{"formula": "xenotime yttrium phosphate", "sg": "No. 141", "experiment": "highest zone-centre phonon = 1058 cm⁻¹ (Raman)", "xc": "DFT (PBE)", "remark": "without LO-TO splitting", "ω_max(Γ) [cm^-1]": 1007}
{"formula": "ordered Al0.5Ga0.5P", "sg": "No. 115", "xc": "GFN1-xTB (tight binding)", "remark": "without LO-TO splitting", "ω_max(Γ) [cm^-1]": 369}
{"formula": "cubic barium chloride", "sg": "No. 225", "case": "+0.75% uniaxial strain parallel to [001]", "xc": "DFT (PBE)", "remark": "without LO-TO splitting", "ω_max(Γ) [cm^-1]": 154}
{"formula": "TlNaCl2", "sg": "No. 123", "xc": "DFT (PBEsol)", "remark": "without LO-TO splitting", "ω_max(Γ) [cm^-1]": 186}
{"formula": "SnPbGe2", "sg": "P-4m2", "xc": "DFT (PBEsol)", "remark": "without LO-TO splitting", "ω_max(Γ) [cm^-1]": 211}
{"formula": "niobium diselenide (NbSe2)", "case": "2D sheet, biaxially strained in plane by +0.5%", "xc": "PET-OMat-S (machine-learned potential)", "remark": "without LO-TO splitting", "ω_max(Γ) [cm^-1]": 278}
{"formula": "WSn2", "sg": "P6222", "xc": "r2SCAN meta-GGA", "remark": "without LO-TO splitting", "ω_max(Γ) [cm^-1]": 214}
{"formula": "trigonal tellurium", "case": "ε_biax = +1.2% in the (0001) plane", "experiment": "unstrained Te (P3221): highest zone-centre phonon = 141 cm⁻¹ (Raman at room temperature)", "xc": "PBE+D3(BJ)", "remark": "without LO-TO splitting", "ω_max(Γ) [cm^-1]": 128}
{"formula": "IrOTe", "sg": "P3m1", "xc": "MACE-MPA-0 (machine-learned potential)", "remark": "without LO-TO splitting", "ω_max(Γ) [cm^-1]": 273}
{"formula": "ZrCd2", "sg": "No. 139", "case": "ε_biax = +1.5% in the (001) plane", "xc": "PET-OMAD-S (machine-learned potential)", "remark": "without LO-TO splitting", "ω_max(Γ) [cm^-1]": 160}
{"formula": "bismuth(III) sulfide (Bi2S3)", "case": "2D sheet", "xc": "PET-OMAD-S+D3(BJ) (machine-learned potential)", "remark": "without LO-TO splitting", "ω_max(Γ) [cm^-1]": 286}
{"formula": "CsInCl2", "sg": "No. 63", "xc": "DFT (PBEsol)", "remark": "without LO-TO splitting", "ω_max(Γ) [cm^-1]": 160}
{"formula": "ordered Ge0.75Si0.25", "sg": "No. 156", "case": "(0001) biaxial strain, ε∥ = +2.4%, ε⊥ = 0", "xc": "GFN1-xTB (tight binding)", "remark": "without LO-TO splitting", "ω_max(Γ) [cm^-1]": 294}
{"formula": "ZrTiSn2S8", "sg": "C2/m", "xc": "PET-OMAD-S (machine-learned potential)", "remark": "without LO-TO splitting", "ω_max(Γ) [cm^-1]": 336}
{"formula": "Ga4P2AsSb", "sg": "No. 82", "xc": "GFN1-xTB (tight binding)", "remark": "without LO-TO splitting", "ω_max(Γ) [cm^-1]": 311}
{"formula": "Al3PAs2", "sg": "P3m1", "xc": "MACE-MPA-0 (machine-learned potential)", "remark": "without LO-TO splitting", "ω_max(Γ) [cm^-1]": 408}